4H-CdI2: theory against experiment

### Lattice constant c
| source | value | notes |
|---|---|---|
| r2SCAN+D3(BJ) | 13.81 Å | calculated |
| rVV10 | 13.62 Å | calculated |
| PBE+D3(BJ) | 13.62 Å | calculated |
| experiment | 13.67 Å | Cd(OH)Cl type (C27) |
| experiment | 13.72 Å | - |
| experiment | 13.7 Å | C27 |

### Direct gap
| source | value | notes |
|---|---|---|
| PBE+D3 | 2.40 eV | calculated |
| GW (G0W0@PBEsol) | 3.43 eV | calculated |
| LDA | 2.15 eV | calculated |
| PBEsol+D3(BJ) | 2.29 eV | calculated |
| LDA (VWN) | 2.11 eV | calculated |
| GGA-PBEsol | 2.15 eV | calculated |
| r²SCAN | 2.74 eV | calculated |
| rVV10 | 2.06 eV | calculated |
| PBE+D3+SOC | 2.17 eV | calculated |
| PBE+D3(BJ) | 2.30 eV | calculated |
| PBEsol+D3 | 2.32 eV | calculated |
| HSE | 3.28 eV | calculated |
| MS2 | 2.64 eV | calculated |
| r2SCAN+D4 | 2.73 eV | calculated |
| experiment | 3.8 eV | smallest direct gap, at an unstated temperature, by optical reflectivity, on a single crystal |

### Band gap
| source | value | notes |
|---|---|---|
| r²SCAN | 2.60 eV | calculated |
| GGA-PBEsol | 2.04 eV | calculated |
| r2SCAN+rVV10 | 2.62 eV | calculated |
| GW (G0W0@PBEsol) | 3.28 eV | calculated |
| rVV10 | 1.95 eV | calculated |
| LDA | 2.00 eV | calculated |
| PBE+D3+SOC | 1.94 eV | calculated |
| MS2 | 2.50 eV | calculated |
| HSE | 3.12 eV | calculated |
| PBE+D3(BJ) | 2.16 eV | calculated |
| PBEsol+D3 | 2.15 eV | calculated |
| r2SCAN+D3(BJ) | 2.65 eV | calculated |
| PBE+D3 | 2.25 eV | calculated |
| LDA (VWN) | 1.97 eV | calculated |
| experiment | 3.47 eV | an indirect gap, at an unstated temperature, from the absorption edge |
| experiment | 3.2 eV | an indirect gap, at an unstated temperature, by optical absorption, on a single crystal |